{"formula": "Cd2Hg2SSe2Te", "sg": "Amm2", "xc": "HSE12s", "theoretical energy band gap [eV]": 0.31}
{"formula": "Ga2GeTe", "sg": "I-42d, no. 122", "case": "(001)-plane biaxial strain: +1%", "xc": "CAM-B3LYP", "theoretical minimum vertical band gap [eV]": 3.009, "strain energy Es [meV per atom]": 1.616, "average in-plane normal stress (+ tensile, − compressive) [GPa]": 0.958}
{"formula": "2H-ZnSe", "case": "-4.5% (10-10) biaxial strain, out-of-plane dimension fixed", "xc": "WC", "strain energy Es [meV per atom]": 47.48, "average in-plane normal stress (+ tensile, − compressive) [GPa]": -7.994}
{"formula": "Hg2ZnSeTe2", "sg": "Imm2", "case": "-2.4% uniaxial strain along [100]", "xc": "LDA", "atomic volume [Å3/atom]": 29.2}
{"formula": "GeSi3C3Sn", "sg": "Cm", "case": "+0.5% biaxial strain in the (010) plane", "xc": "r²SCAN", "strain energy Es [meV per atom]": 0.713, "average in-plane normal stress (+ tensile, − compressive) [GPa]": 1.728}
{"formula": "silver indium gallium selenide (Ag2InGaSe4)", "sg": "I-4, no. 82", "xc": "RS-DDH+SOC", "theoretical energy band gap [eV]": 0.98, "experiment": "AgGa0.5In0.5Se2 (alloy, I-42d): band gap = 1.4 eV (optical transmission edge)"}
{"formula": "niobium phosphide (NbP2)", "sg": "C2/m, no. 12", "case": "uniaxial [010] strain of +1.2%", "xc": "HSE06", "theoretical energy band gap [eV]": 0.00}
{"formula": "calcium iridium germanide (CaIrGe3)", "sg": "I4mm, no. 107", "xc": "PBEsol", "bulk modulus B [GPa]": 99}
{"formula": "intermetallic Ir2CuAl", "sg": "P4mm, no. 99", "xc": "MS-B86bl", "atomic volume [Å3/atom]": 13.2}
{"formula": "intermetallic Zr2WIn", "sg": "P4/mmm, no. 123", "xc": "HSE06", "θD^el [K]": 283.8}
{"formula": "CsRb5Au4I2", "sg": "C2", "xc": "PBEsol", "G_VRH [GPa]": 4.80, "Young's modulus (Voigt–Reuss–Hill average) [GPa]": 12.53, "maximum phonon frequency at Γ (simulation cell) [cm^-1]": 94.89, "mixing enthalpy with respect to Immm Cs3Au2I and Immm Rb3Au2I [meV per atom]": 0.615, "Voigt-Reuss-Hill Poisson ratio ν_VRH": 0.304, "polycrystalline longitudinal elastic wave velocity vl [km s⁻¹]": 1.846}
{"formula": "L12 Pt3V", "case": "uniaxial [001] strain of -1.5%", "xc": "MEAM (force field)", "minimum optical phonon frequency ω_min at the Γ point (imaginary modes negative) [cm^-1]": 126.3}
{"formula": "intermetallic TaW4", "sg": "P-1, no. 2", "xc": "optB86b-vdW", "electronic density of states near the Fermi level (within about 0.4 eV) [states/eV per atom]": 0.404}
{"formula": "CdI2-type VTe2", "xc": "r²SCAN+rVV10", "electronic density of states near the Fermi level (within about 0.2 eV) [states/eV per atom]": 0.730, "Fermi-surface average of vF [10⁵ m/s]": 2.435, "DOS spin polarization near EF [%]": 74.01, "highest spin moment of any atom [μB]": 1.584}
{"formula": "barium strontium silver germanide (BaSrAg2Ge6)", "sg": "Amm2, no. 38", "xc": "HSE06", "electronic density of states near the Fermi level (within about 0.4 eV) [states/eV per atom]": 0.233, "maximum phonon frequency at Γ (simulation cell) [cm^-1]": 213.1, "mixing enthalpy with respect to I4mm SrAgGe3 and I4mm BaAgGe3 [meV per atom]": 1.448}
{"formula": "potassium silver gallium sulfide (KAgGa2S4)", "sg": "I-42m, no. 121", "xc": "WC", "theoretical minimum vertical band gap [eV]": 0.962}
{"formula": "intermetallic CaAg2Ga", "sg": "R-3m, no. 166", "xc": "HSE06", "electronic density of states near the Fermi level (within about 0.2 eV) [states/eV per atom]": 0.309, "Fermi-surface average of vF [10⁵ m/s]": 10.06, "G_VRH [GPa]": 22.53, "Young's modulus (Voigt–Reuss–Hill average) [GPa]": 57.09, "elastic stiffness c11 [GPa]": 113.6, "elastic stiffness c12 [GPa]": 41.24}
{"formula": "indium sulfide (InS)", "sg": "Pnnm, no. 58", "case": "(100)-plane biaxial strain: -2.4%", "xc": "GLLB-SC", "remark": "doubtful: the result may owe much to the strain of another method's geometry", "theoretical energy band gap [eV]": 2.97, "experiment": "unstrained InS (Pnnm): band gap = 1.9 eV (single crystal, 300 K, optical measurements)"}
{"formula": "intermetallic Nb3Co2Al3", "sg": "P-62m, no. 189", "xc": "PBEsol", "formation enthalpy [eV atom⁻¹]": -0.28}
{"formula": "ordered Ga0.25Al0.75N", "sg": "Cm, no. 8", "xc": "PET-OMAD-S (machine-learned potential)", "atomic volume [Å3/atom]": 10.7}
{"formula": "intermetallic Y2ScRh3Ni6", "sg": "C2/m, no. 12", "xc": "PBEsol", "atomic volume [Å3/atom]": 14.0}
{"formula": "indium gallium aluminum phosphide (In3GaAl2P6)", "sg": "P-4m2, no. 115", "xc": "PET-OMAD-S+D3(BJ) (machine-learned potential)", "G_VRH [GPa]": 33.58, "Young's modulus (Voigt–Reuss–Hill average) [GPa]": 88.09, "elastic stiffness c11 [GPa]": 132.1, "elastic stiffness c12 [GPa]": 38.57, "elastic stiffness c13 [GPa]": 63.01, "elastic stiffness c33 [GPa]": 107.8}
{"formula": "ordered ZrS1.5Se0.5", "sg": "P3m1, no. 156", "xc": "SevenNet-0 (machine-learned potential)", "remark": "doubtful: it includes the strain energy of another functional's geometry", "formation enthalpy [eV atom⁻¹]": -1.34}
{"formula": "BN", "sg": "Fmm2", "case": "+3% shear strain between [100] and [010]", "xc": "non-SCC DFTB+LJ (tight binding)", "theoretical energy band gap [eV]": 3.72, "experiment": "unstrained BN (hexagonal, P63/mmc): band gap = 6.4 eV (approximate)"}
{"formula": "strontium magnesium zinc fluoride (SrMgZn2F8)", "sg": "Cmmm, no. 65", "xc": "PBEsol", "remark": "without LO-TO splitting", "maximum zone-center phonon frequency (no LO-TO splitting) [cm^-1]": 495}
{"formula": "B3 ZnO", "xc": "PBEsol", "atomic volume [Å3/atom]": 11.8, "experiment": "ZnO (P63mc): volume = 11.90 Å³/atom (293 K, diffraction)"}
{"formula": "nickel silver oxide (Ni3Ag3O4)", "sg": "R-3m, no. 166", "xc": "HSE06", "remark": "doubtful: the cell isn't fully relaxed", "atomic volume [Å3/atom]": 16.3}
{"formula": "ordered Ge0.5Si0.5O2", "sg": "Cmmm, no. 65", "case": "pressure: 4 GPa", "xc": "HSE06", "theoretical energy band gap [eV]": 5.47}
{"formula": "intermetallic Pt7Ni2", "sg": "P-31m, no. 162", "case": "(11-20)-plane biaxial strain: +0.8%", "xc": "MEAM (force field)", "atomic volume [Å3/atom]": 14.3}
{"formula": "intermetallic MgScGa2", "sg": "P4/mmm, no. 123", "xc": "HSE06", "electronic density of states near the Fermi level (within about 0.2 eV) [states/eV per atom]": 0.228, "G_VRH [GPa]": 59.45, "Young's modulus (Voigt–Reuss–Hill average) [GPa]": 140.0, "elastic stiffness c11 [GPa]": 140.2, "elastic stiffness c12 [GPa]": 25.32, "elastic stiffness c13 [GPa]": 42.54}
{"formula": "barium bismuth oxide (Ba3Bi2O8)", "sg": "R-3m, no. 166", "xc": "r²SCAN+D3(BJ)", "remark": "without LO-TO splitting", "maximum zone-center phonon frequency (no LO-TO splitting) [cm^-1]": 690}
{"formula": "SiO2", "sg": "C2221, no. 20", "xc": "PBEsol", "atomic volume [Å3/atom]": 15.3, "experiment": "volume = 15.08 Å³/atom (diffraction)"}